Calculated properties

[HSEsol] BGSe [Pc, no. 7]: cell volume per atom = 26.0 Å^3/atom; vs observed: volume = 26.01 Å³/atom (93 K, diffraction)